Formula, Symmetry, Case, observed, Method, Remark, Result
Co4NiGe, P-6m2, -, -, r2SCAN, -, electronic density of states near the Fermi level (within about 0.2 eV) 0.965 states/eV per atom; spin polarization ratio near the Fermi energy -63.07 %; largest single-site spin moment (m_max) 1.909 μB
CrNbS2Se2, P2/m, uniaxial strain ε = -2.4% along [010], -, vdW-DF2, -, electronic density of states near the Fermi level (within about 0.2 eV) 0.372 states/eV per atom; spin polarization ratio near the Fermi energy 14.51 %; largest single-site spin moment (m_max) 2.606 μB
AuGaO2, P3m1, -, -, PBE+U+D3(BJ), doubtful, electronic density of states near the Fermi level (within about 0.2 eV) 0.320 states/eV per atom
rock salt hafnium nitride, -, -, "shear modulus = 202 GPa (cubic), Young's modulus = 420 GPa (ceramic, 298 K, stoichiometric, porosity unknown), C11 = 679 GPa (295 K, neutron scattering), C12 = 119 GPa (rock salt)", LDA, -, electronic density of states near the Fermi level (within about 0.2 eV) 0.293 states/eV per atom; Fermi-surface average of v_F 11.26 10⁵ m/s; isotropic shear modulus μ (Hill approximation) 176.4 GPa; VRH-averaged elastic modulus E 444.8 GPa; C11 690.7 GPa; C12 119.2 GPa
Cu2PbGeO4, P-3m1, 4 GPa, -, LDA, -, electronic density of states near the Fermi level (within about 0.2 eV) 0.348 states/eV per atom
CoCuAl2, P4/mmm, -, -, LDA, -, electronic density of states near the Fermi level (within about 0.2 eV) 0.536 states/eV per atom; Fermi-surface average of v_F 4.265 10⁵ m/s; largest single-site spin moment (m_max) 0.000 μB
TaMoNbWN4, Pmm2, -, -, PBEsol, -, electronic density of states near the Fermi level (within about 0.2 eV) 0.397 states/eV per atom
WRu2Al, Fm-3m, -, -, r2SCAN+SOC, -, electronic density of states near the Fermi level (within about 0.2 eV) 1.013 states/eV per atom; Fermi-surface average of v_F 2.165 10⁵ m/s
shandite-type Ni3Sn2S2, R-3m, -, -, LAK, -, electronic density of states near the Fermi level (within about 0.2 eV) 0.386 states/eV per atom
BiVO2Se2, P-6m2, -, -, LDA, doubtful, electronic density of states near the Fermi level (within about 0.2 eV) 0.599 states/eV per atom
CoCu, P3m1, "ε_biax = +1% in the (0001) plane, all other strains zero", -, PBE, -, electronic density of states near the Fermi level (within about 0.2 eV) 0.730 states/eV per atom; spin polarization ratio near the Fermi energy -53.56 %; largest single-site spin moment (m_max) 1.703 μB; strain energy 2.360 meV/atom; mean in-plane normal stress in the tension-positive convention 4.073 GPa
WCrP2Cl2, P-6m2, -, -, LDA, -, electronic density of states near the Fermi level (within about 0.2 eV) 0.821 states/eV per atom
NiAs-type SnCu, -, "uniaxial strain ∥ [0001]: +1%, transverse dimensions constant", -, r2SCAN, -, electronic density of states near the Fermi level (within about 0.2 eV) 0.306 states/eV per atom; Fermi-surface average of v_F 11.60 10⁵ m/s; strain energy 1.044 meV/atom; uniaxial stress σ (positive in tension) 1.710 GPa
PdNi3, R-3m, -, -, LDA, -, electronic density of states near the Fermi level (within about 0.2 eV) 1.662 states/eV per atom; Fermi-surface average of v_F 2.549 10⁵ m/s; spin polarization ratio near the Fermi energy -76.81 %; largest single-site spin moment (m_max) 0.734 μB
SiSn, Fm-3m, -, -, LDA, -, electronic density of states near the Fermi level (within about 0.2 eV) 0.501 states/eV per atom; Fermi-surface average of v_F 13.31 10⁵ m/s; total energy with respect to the C222 structure 34.86 meV/atom
cobalt(II) selenide, P6_3/mmc, -, -, PBEsol, -, electronic density of states near the Fermi level (within about 0.2 eV) 0.932 states/eV per atom; Fermi-surface average of v_F 3.557 10⁵ m/s
TaTiRu2Rh2Co2, Pmmm, -2.4% biaxial strain in the (001) plane, -, optB88-vdW, -, electronic density of states near the Fermi level (within about 0.2 eV) 1.039 states/eV per atom
B2 AuZn, -, -, -, PBE, -, electronic density of states near the Fermi level (within about 0.2 eV) 0.238 states/eV per atom; Fermi-surface average of v_F 14.58 10⁵ m/s; intraband plasma frequency ω_p (isotropic average) 9.494 eV; direction-averaged resistivity scaling figure of merit (ρ_0λ) 8.180 10⁻¹⁶ Ω m²
LaMnO3, Pm-3m, -, LaMnO3 (Pnma): ordered moment = 3.7 μB (for Mn), PBEsol, -, electronic density of states near the Fermi level (within about 0.2 eV) 0.242 states/eV per atom; spin polarization ratio near the Fermi energy -28.44 %; largest single-site spin moment (m_max) 3.028 μB
titanium disulfide, P-3m1, under biaxial strain of +1% in the (0001) plane, -, LDA, doubtful, electronic density of states near the Fermi level (within about 0.2 eV) 0.193 states/eV per atom
Pb4C3Ge, P-43m, -, -, r2SCAN+rVV10, -, electronic density of states near the Fermi level (within about 0.2 eV) 0.162 states/eV per atom
SnGe2, C2/m, +2% biaxial strain in the (001) plane, -, PBE+D3, -, electronic density of states near the Fermi level (within about 0.2 eV) 0.073 states/eV per atom; strain energy 6.454 meV/atom; mean in-plane normal stress in the tension-positive convention 1.769 GPa
rutile NbO2, P42/mnm, -, -, LDA, -, electronic density of states near the Fermi level (within about 0.2 eV) 0.519 states/eV per atom
W2MoCrN4, P-3m1, "uniaxial strain ∥ [11-20]: +1.5%, transverse dimensions constant", -, PBEsol, doubtful, electronic density of states near the Fermi level (within about 0.2 eV) 0.467 states/eV per atom; strain energy 4.098 meV/atom; uniaxial stress σ (positive in tension) 9.736 GPa